{"compound": "BaZnF4", "space_group": "Cmc21", "method": "HSE06+D3", "calculated E_gap [eV]": 7.15}
{"compound": "α-lithium iridate", "space_group": "C2/m", "method": "PBEsol", "spin moment of iridium [Bohr magnetons]": 0.43, "observed": "ordered moment 0.4 μB (for Ir, 5.9 K, neutron powder diffraction)"}